AgZrRuRh (F-43m) by HSEsol → density of states within about 0.2 eV of the Fermi level 0.821 states/eV per atom, mean Fermi velocity 3.757 10⁵ m/s, shear modulus (Hill average) 54.41 GPa, Young's modulus (Hill average) 149.4 GPa, elastic constant C11 234.3 GPa, elastic constant C12 177.4 GPa
chalcopyrite AgGaS2 (I-42d), -4.5% biaxial strain in the (001) plane, other dimensions held by r2SCAN meta-GGA (remark: without LO-TO splitting) → highest zone-center phonon frequency 408 cm⁻¹ [measured: unstrained AgGaS2 (I-42d): highest zone-centre phonon = 368.3 cm⁻¹ (E(TO) mode)]
Na2TaBiO6 (R3), at 8 GPa by GGA-PBEsol (remark: without LO-TO splitting) → highest zone-center phonon frequency 852 cm⁻¹
AuIn2Ga (R3m) by PET-OMAD-S (machine-learned potential) → lowest optical phonon at the zone centre (negative if imaginary) 74.63 cm⁻¹
IrPt₅ (C2/m) by r2SCAN meta-GGA → lowest optical phonon at the zone centre (negative if imaginary) 70.52 cm⁻¹
PtAg2Cu3 (P-6m2) by RPA@r²SCAN → formation energy 0.01 eV per atom
KAgO2 (C2/c) by SevenNet-l3i5 (machine-learned potential) → formation energy -0.67 eV per atom
TiGeO₄ (I-4m2) by LDA+U → theoretical band gap 2.85 eV
Ca₂TiGeO₆ (Fm-3m) by GGA-PBEsol → formation energy -2.77 eV per atom
HfPtGe2 (P4/nmm) by PET-OMat-S (machine-learned potential) → formation energy -0.55 eV per atom
YCo₃B₂ (P6/mmm), under 20 GPa pressure by HSE06 hybrid DFT → density of states within about 0.2 eV of the Fermi level 0.287 states/eV per atom
calcite-type magnesium carbonate, under 5 GPa pressure by r2SCAN meta-GGA → elastic constant C33 188.2 GPa, elastic constant C44 70.96 GPa, Poisson's ratio (Hill average) 0.261, longitudinal speed of sound in a polycrystal 8.955 km/s, transverse speed of sound in a polycrystal 5.093 km/s, elastic Debye temperature 814.0 K [measured: MgCO3 (R-3c) at ambient pressure: C33 = 153.7 GPa (Brillouin spectroscopy), Debye temperature = 746.8 K (single crystal, 298 K, from elastic constants, Hill average from single-crystal elastic constants, ultrasonic pulse); MgCO3 (magnesite, R-3c) at ambient pressure: C44 = 54.8 GPa, Poisson's ratio = 0.247, longitudinal speed of sound = 8.2 km/s, transverse speed of sound = 4.75 km/s]
CsBeBrCl2 (Cc), +2.4% uniaxial strain along [100], other dimensions held by r2SCAN meta-GGA → mean distance to the nearest neighbour 2.351 Å, shortest distance from Cs to its first shell of neighbours 3.556 Å, longest distance from Cs to its first shell of neighbours 3.685 Å
Ta₃Pd (Pm-3n) by rev-vdW-DF2 → density of states within about 0.2 eV of the Fermi level 1.064 states/eV per atom
CaMg₂Zn₃ (P4/mmm) by GGA-PBEsol → density of states within about 0.4 eV of the Fermi level 0.386 states/eV per atom
RaAl₂Br₆ (R3), at the lattice parameters of RaGa₂Br₆ by MS1 → theoretical smallest direct gap 4.141 eV
Ca2PdAl3 (R-3m) by r2SCAN meta-GGA → lattice constant a 5.556 Å, lattice constant c 13.52 Å, density 3.686 g/cm³, mean distance to the nearest neighbour 2.922 Å
LaMo₂Si₂C (P4/mmm) by r²SCAN+SOC → density of states within about 0.2 eV of the Fermi level 0.444 states/eV per atom
RbCaAuS2 (Cmme) by MACE-MPA-0 (machine-learned potential) → volume 31.1 Å³ per atom
V4AuC2P (P-6m2), on the lattice of Ta4AuC2P by PBEsol+DMFT → largest lasting moment of a d shell in the paramagnet 0.388 μB, largest instantaneous moment of a d shell 1.894 μB, mass enhancement of the quasiparticles 1.326
NbCo₄Ag (F-43m) by PET-OMat-S (machine-learned potential) → formation energy 0.02 eV per atom
Tl₂SbBi (I-42d) by r2SCAN meta-GGA → formation energy 0.13 eV per atom
AgSnSb (F-43m) by HSE06 hybrid DFT → volume 26.4 Å³ per atom
AlSbO₄ (aluminium antimonate) (P2/c) by GGA-PBEsol → volume 10.1 Å³ per atom